- A15 Nb3Pt (Pm-3n): HSE06 calculated band-gap energy 0.00 eV [expt.: band gap = 0 eV (A15, a metal, no gap)]
- Zn2SnSiSbP3 (P1): r2SCAN calculated band-gap energy 1.00 eV
- C15 V2Ta, +0.8% biaxial strain in the (111) plane: HSE06 calculated band-gap energy 0.00 eV [expt.: unstrained V2Ta (C-15, Fd-3m): band gap = 0 eV (a metal, no gap)]
- VTa4CN4 (P3m1, No. 156): PBEsol+DMFT calculated band-gap energy 0.00 eV
- monoclinic HfO2 (P2_1/c, No. 14): WC calculated band-gap energy 3.98 eV [expt.: band gap = 5.7 eV (monoclinic)]
- CuZr2Hf (P4/mmm, No. 123): r2SCAN+SOC calculated band-gap energy 0.00 eV
- CrTi5Se6 (P-31m, No. 162): PBEsol calculated band-gap energy 0.00 eV
- NbInSr2O6 (Fm-3m, No. 225): DD-r2SCANH+SOC calculated band-gap energy 6.20 eV
- CrCuO2 (Cmcm, No. 63), at 1.5 GPa: HSE06 calculated band-gap energy 3.26 eV [expt.: CrCuO2 (R-3m) at ambient pressure: band gap = 3.2 eV]
- cubic BAs (F-43m), -1% biaxial strain in the (110) plane: DD-r2SCANH calculated band-gap energy 1.74 eV [expt.: unstrained BAs (F-43m): band gap = 1.8 eV (approximate value)]
- Ru3PtGeSi3 (P4mm): vdW-DF3-opt2 calculated band-gap energy 0.00 eV
- Sc3GaN4 (Pmmm): PBEsol calculated band-gap energy 0.41 eV
- ScGe2SbSe5 (Cm, No. 8): optPBE-vdW (remark: doubtful) calculated band-gap energy 0.73 eV
- PtS2 (P6_3mc, No. 186): v2-sregTM calculated band-gap energy 0.97 eV [expt.: PtS2 (P-3m1): band gap = 0.95 eV]
- Ag2C (Fm-3m): PBEsol calculated band-gap energy 0.00 eV
- SnSi4Ge2C (Pm, No. 6), +2% biaxial strain in the (001) plane: LDA calculated band-gap energy 0.00 eV
- ilmenite-type TiZnO3: r2SCAN+rVV10 calculated band-gap energy 3.47 eV [expt.: band gap = 3.1 eV]
- ZnSc2Sb (Amm2, No. 38): HSE06 calculated band-gap energy 0.00 eV
- InIrMn2 (F-43m, No. 216): PBEsol+DMFT (remark: not the ground state) calculated band-gap energy 0.00 eV
- Cu3AsS4 (P-43m, No. 215), +2% biaxial strain in the (111) plane: HSE06 (remark: doubtful) calculated band-gap energy 0.35 eV [expt.: unstrained Cu3AsS4 (enargite, Pmn21): band gap = 1.3 eV]
- 2H delafossite AlAgO2: GW (G₀W₀@PBE) calculated band-gap energy 2.80 eV [expt.: AlAgO2 (Pna21): band gap = 2.95 eV (powder)]
- Ni5Pt (P-6m2, No. 187), -1.5% biaxial strain in the (0001) plane: HSE06 calculated band-gap energy 0.00 eV
- TaO (Fm-3m): HSE06 calculated band-gap energy 0.00 eV
- PbTi8Ge3 (Imm2, No. 44): HISS calculated band-gap energy 0.00 eV